DFT results

4H-Ge (space group P63/mmc), +0.75% (0001) biaxial strain by LDA (remark: without LO-TO splitting) → highest-frequency Γ mode without LO–TO splitting 284 cm-1 [expt.: unstrained Ge (diamond cubic, Fd-3m): highest zone-centre phonon = 300.5 cm⁻¹ (300 K, micro-Raman spectroscopy)]
RuCo3GeSi3 (space group R3) by PET-OMat-S (machine-learned potential) (remark: without LO-TO splitting) → highest-frequency Γ mode without LO–TO splitting 402 cm-1
A7 Sb, at 0.5 gigapascals by PBEsol (remark: without LO-TO splitting) → highest-frequency Γ mode without LO–TO splitting 139 cm-1 [expt.: Sb (A7 (Sb-I), R-3m) at ambient pressure: highest zone-centre phonon = 149.8 cm⁻¹ (300 K, Raman spectroscopy)]
In2PAs (space group P-4m2), +1.5% (001) biaxial strain by GFN1-xTB (tight binding) (remark: without LO-TO splitting) → highest-frequency Γ mode without LO–TO splitting 322 cm-1
antiperovskite Sc3SnC by PBEsol (remark: without LO-TO splitting) → highest-frequency Γ mode without LO–TO splitting 516 cm-1
BaB6 (space group Pm-3m) by PBE (remark: without LO-TO splitting) → highest-frequency Γ mode without LO–TO splitting 1064 cm-1
B2 AuCd (space group Pm-3m) by PBEsol (remark: without LO-TO splitting) → highest-frequency Γ mode without LO–TO splitting 122 cm-1
BiSbSe2Te, free-standing 2D crystal, biaxial strain ε_∥ = +1.5% by PET-OMat-S+D3(BJ) (machine-learned potential) (remark: without LO-TO splitting) → highest-frequency Γ mode without LO–TO splitting 184 cm-1
Ge3Si (space group P-6m2), +3% uniaxial strain along [0001], other dimensions held by GFN1-xTB (tight binding) (remark: without LO-TO splitting) → highest-frequency Γ mode without LO–TO splitting 313 cm-1
ZnHgSSe (space group R3m), using the CdHgSSe cell parameters by MACE-MPA-0 (machine-learned potential) (remark: without LO-TO splitting) → highest-frequency Γ mode without LO–TO splitting 225 cm-1
InCuGa2O4 (space group P-6m2) by PBE (remark: without LO-TO splitting) → highest-frequency Γ mode without LO–TO splitting 682 cm-1
cubic CsPbBr3 (space group Pm-3m), +3% uniaxial strain along [110] by PET-OMAD-S (machine-learned potential) (remark: without LO-TO splitting) → highest-frequency Γ mode without LO–TO splitting 97 cm-1
1T-SnSe2 (space group P-3m1), [1-100] axis strained by +1.5%, remaining dimensions unchanged by PBE+D3(BJ) (remark: without LO-TO splitting) → highest-frequency Γ mode without LO–TO splitting 238 cm-1
Pb3CdSeTe3 (space group Pmmm), -3.6% [010] uniaxial strain by PET-OMat-S (machine-learned potential) (remark: without LO-TO splitting) → highest-frequency Γ mode without LO–TO splitting 116 cm-1
nickel molybdenum silicide Ni6MoSi6 (space group P6/mmm) by GFN1-xTB (tight binding) (remark: without LO-TO splitting) → highest-frequency Γ mode without LO–TO splitting 394 cm-1
Ti2N2O (space group Cmc21) by r²SCAN (remark: without LO-TO splitting) → highest-frequency Γ mode without LO–TO splitting 879 cm-1
SrHgPI (space group Pmm2) by MACE-MPA-0 (machine-learned potential) (remark: without LO-TO splitting) → highest-frequency Γ mode without LO–TO splitting 305 cm-1
cubic SrF2 (space group Fm-3m), -1% (110) biaxial strain by PBEsol (remark: without LO-TO splitting) → highest-frequency Γ mode without LO–TO splitting 295 cm-1 [expt.: unstrained SrF2 (fluorite, Fm-3m): highest zone-centre phonon = 383 cm⁻¹ (300 K)]
lithium iron nitride Li3FeN2 (space group Ibam) by PET-OMat-S (machine-learned potential) (remark: without LO-TO splitting) → highest-frequency Γ mode without LO–TO splitting 647 cm-1
Ge3Si5 (space group Cm), -1.5% [100] uniaxial strain by GFN1-xTB (tight binding) (remark: without LO-TO splitting) → highest-frequency Γ mode without LO–TO splitting 444 cm-1
HgZnTe2 (space group R3m), +3.6% biaxial strain in the (11-20) plane, other dimensions held by MACE-MPA-0 (machine-learned potential) (remark: without LO-TO splitting) → highest-frequency Γ mode without LO–TO splitting 133 cm-1
Sn2GeSiO8 (space group Pmmm) by rigid-ion Morse (force field) (remark: without LO-TO splitting) → highest-frequency Γ mode without LO–TO splitting 964 cm-1
Ge2SeTe (space group P4/mmm), at 1.5 gigapascals by PBEsol (remark: without LO-TO splitting) → highest-frequency Γ mode without LO–TO splitting 115 cm-1
Mg4SeTe3 (space group P-4m2), -0.75% (100) biaxial strain by PBEsol (remark: without LO-TO splitting) → highest-frequency Γ mode without LO–TO splitting 292 cm-1
LiBGeO4 (space group I-4), -2.4% (001) biaxial strain by SevenNet-0 (machine-learned potential) (remark: without LO-TO splitting) → highest-frequency Γ mode without LO–TO splitting 867 cm-1
VSSe, free-standing 2D crystal by PET-OMat-S (machine-learned potential) (remark: without LO-TO splitting) → highest-frequency Γ mode without LO–TO splitting 381 cm-1
Li2NaPb (space group Fm-3m) by r²SCAN (remark: without LO-TO splitting) → highest-frequency Γ mode without LO–TO splitting 279 cm-1
magnesium zinc oxide MgZnO2 (space group P-4m2) by r²SCAN (remark: without LO-TO splitting) → highest-frequency Γ mode without LO–TO splitting 541 cm-1
Hg2SSe (space group P3m1) by MACE-MPA-0 (machine-learned potential) (remark: without LO-TO splitting) → highest-frequency Γ mode without LO–TO splitting 219 cm-1
indium gallium nitride InGaN2 (space group P3m1), -1.5% [11-20] uniaxial strain by PBEsol (remark: without LO-TO splitting) → highest-frequency Γ mode without LO–TO splitting 651 cm-1
ScY2O4Cl (space group P4/mmm) by SevenNet-0 (machine-learned potential) (remark: without LO-TO splitting) → highest-frequency Γ mode without LO–TO splitting 575 cm-1
yttrium scandium iron oxide YScFe2O6 (space group P-3m1) by MACE-MPA-0 (machine-learned potential) (remark: without LO-TO splitting) → highest-frequency Γ mode without LO–TO splitting 623 cm-1